* LaTe2S [Cmcm]: rVV10 bulk modulus K 45 GPa
* V3W [Fm-3m], (110) surface, 6.4 Å film: r2SCAN+SOC workfunction 4.91 eV
* PdRh2Sb [No. 139]: r2SCAN length of lattice vector a 4.156 Å, c 7.146 Å
* AuZr4C2As [No. 187], point defect Ta_Zr (site 2 of 2), 1 of 16 replaced: HSE06 DOS near EF (about ±0.4 eV) 0.413 states/eV per atom
* InPt2Sc2 [No. 127], (100) facet, thickness t = 11.3 Å: LDA calculated Eg 0.00 eV
* Ga2NbTa2 [No. 127], (100) facet, thickness t = 13.7 Å: r2SCAN workfunction 4.38 eV
* cotunnite (PbCl2) [Pnma], Tl substituting for Pb, 1 in 8: r2SCAN length of lattice vector a 7.704 Å, b 4.551 Å, c 9.122 Å, average distance from the dopant site to its 7 nearest neighbors 2.972 Å, per-atom volume change ΔV/V0 -0.295 %
* Ag5Y2Mg [No. 139], point defect La_Y, 1 of 8 replaced: PBEsol length of lattice vector a 4.917 Å, c 13.46 Å, average distance from the dopant site to its 14 nearest neighbors 3.299 Å, per-atom volume change ΔV/V0 1.018 %
* TaCo2B4 [Immm], (010) surface, 7.8 Å film: HSE06 (remark: doubtful: it includes the strain energy of another functional's geometry) surface energy γ 3.89 J m-2
* NiMnCaP2 [No. 119], (100) facet, thickness t = 5.7 Å: LDA surface energy γ 1.88 J m-2
* scheelite-type VLuO4: r2SCAN atomic volume 11.3 Å^3/atom; vs expt.: VLuO4 (I41/amd): volume = 12.80 Å³/atom (298 K, diffraction)
* Te2As2Se [No. 166], freestanding sheet, 3-layer slab: rVV10 calculated smallest valence-to-conduction band gap at the same k-point 0.514 eV
* Ti2WHfO8 [No. 65], (010) facet, thickness t = 10.0 Å: r2SCAN workfunction 4.11 eV
* Zn3Cd2S4Se [No. 119], (100) facet, thickness t = 3.9 Å: N12 (remark: doubtful: it includes the strain energy of another functional's geometry) surface energy γ 0.26 J m-2
* ZrTiN [Pmn21]: MACE-MPA-0 (machine-learned potential) (remark: without LO-TO splitting) highest optical phonon frequency at Γ 476 cm-1
* Sn3AuNi [No. 14], (100) facet, thickness t = 13.1 Å: r2SCAN+rVV10 workfunction 4.57 eV